Simulation summary

At the DFT-PBE level, lead monoxide in P4/nmm, #129 shows an electronic permittivity of 5.56.

At the HSEsol level, Bi2Mo3O12 in P21/c shows an electronic permittivity of 4.75.

According to BLYP, trirutile cobalt(II) tantalate has an electronic permittivity of 6.55.

According to DFT-PBE, strontium tantalum gallium silicate in P321, #150 has an electronic permittivity of 3.44.

According to PBE+D3, double perovskite Ca2AlTaO6 has an electronic permittivity of 4.30.

At the PBE+U level, Na2MoO4 in Fd-3m shows an electronic permittivity of 2.87.

At the hybrid DFT (HSE06) level, erbium ferrite in Pnma, #62 (on the r2SCAN+U structure) (remark: on the structure from r²SCAN+U) shows an electronic permittivity of 4.95.

At the DFT (LDA) level, bismuth orthosilicate in I-43d, #220 shows an electronic permittivity of 4.34.

Measurements on TlCl (Pm-3m) find an electronic permittivity of 4.76 (293 K). At the r2SCAN with spin-orbit coupling, by independent particles and with the shift to HSE06's gap level, B2 thallous chloride (on the r2SCAN+rVV10 structure) shows an electronic permittivity of 5.41.

According to DFT (r2SCAN), alpha-Bi2O2(SeO3) (on the r2SCAN+rVV10 structure) has an electronic permittivity of 4.78.

According to PBE0, PbHfO3 in Pbam has an electronic permittivity of 5.14.

In experiments on InP (F-43m), the electronic permittivity is 9.6 (table mostly at 300 K). At the HSE06+D3 level, indium(III) phosphide shows an electronic permittivity of 8.87.